* Na2ClBr in R-3m, on the lattice of Ag2ClBr: DFT-PBEsol calculated minimum vertical band gap 4.609 eV
* rhombohedral Cl₁₂GaK₄Ta in R3̄m: DFT-PBEsol formation energy -1.63 eV per atom
* monoclinic O₁₀Ta₃V in Pm, at 6 GPa: DFT-PBEsol lattice parameter along the a axis 6.066 Å, b 3.692 Å, unit cell dimension c 7.104 Å, ρ 7.877 g/cm^3, avg. NN distance rNN 1.891 Å, shortest center-to-vertex distance in the O coordination polyhedron 1.829 Å
* 2H-AsIn: AM05 (remark: without LO-TO splitting) maximum zone-center phonon frequency (no LO-TO splitting) 215 1/cm; vs experiment: AsIn (P63mc): highest zone-centre phonon 217.2 cm⁻¹ (nanostructure, 78 K, Raman scattering)